Computed values

When the neutral V_{S} defect in galena (PbS) (space group Fm-3m) (32-atom cell, Pb-rich growth conditions) is calculated with PET-MAD-S 1.6 (machine-learned potential), the defect formation energy is 1.6 eV.

When In2Ga2AlAs5 (space group Cm) is calculated with SevenNet-l3i5 (machine-learned potential), the bulk modulus is 55 GPa.

When a (100) slab of In2GaAs3 (space group I-4m2) (t_film = 8.4 Å) is calculated with PBEsol, the calculated band gap is 0.8 eV.

When ottemannite Sn2S3 is calculated with PBEsol, the lattice constant a is 8.775 Å, the lattice constant b is 3.780 Å, the lattice constant c is 13.79 Å, the density is 4.843 g/cm³, the mean distance to the nearest neighbour is 2.562 Å and the shortest distance between two atoms is 2.501 Å. In experiments on it, a = 8.878, b = 3.751, c = 14.02 Å (diffraction, on the paper's own axes) and the density is 4.806 g/cm³ (ottemannite, calculated from X-ray cell).

We ran r²SCAN on the neutral Te_{i} defect in CdZnTe2 (space group R3m) (28-atom supercell) and found that its largest shift of a host atom is 1.355 Å.

When Ge substituting for P (site 3 of 3) in TaNb3AsP3 (space group Cm) (1 in 9) is calculated with r²SCAN, the density of states within about 0.4 eV of the Fermi level is 0.269 states/eV per atom.

When Sc3InN4 (space group Pm-3m) is calculated with LAK, the volume is 12 Å³ per atom.

We ran LDA on the Ni_{Ag} defect in AgCd2CCl (space group Pm) (1/6 substitution) and found that its net spin moment of the cell is 0.999 μB and its largest spin moment on one atom is 0.638 μB.

We ran vdW-DF-cx on a (11-20) slab of Ga2AlAsSb2 (space group P3m1) (t_film = 6.5 Å) and found that its electron affinity is 4.8 eV.

When ZrNbB4 (space group Immm) is calculated with PBEsol, the volume is 10 Å³ per atom.

When a (100) slab of Mn2Sb (space group P4/nmm) (t_film = 9.7 Å) is calculated with LDA (remark: not the ground state; doubtful: it includes the strain energy of another functional's geometry), the surface energy is 1.8 J/m².

When a (111) slab of cubic CeO2 (t_film = 9.5 Å) is calculated with PBE, the calculated smallest direct gap is 1.867 eV. Experiment gives bulk CeO2 (cubic fluorite, Fm-3m) a smallest direct gap of 3.27 eV (powder, UV-vis absorption).

We ran LDA on FeC2N2Te2 (space group C2/m) and found that its volume is 18 Å³ per atom.

We ran HSEsol on the Al_{Si} defect (site 4 of 5) in GeSi5N8 (space group Pm) (20% Al substitution) (remark: doubtful) and found that its net spin moment of the cell is 0.999 μB.

When the neutral V_{Fe} defect in Heusler Co2FeSi (32-atom supercell) is calculated with PBEsol, the mean outward shift of the defect site's first shell of neighbours is 0.002 Å and the largest shift of a host atom is 0.044 Å.

We ran MACE-MPA-0 (machine-learned potential) on TiNbO4 (space group Cmmm) and found that its energy of formation is -2.9 eV per atom.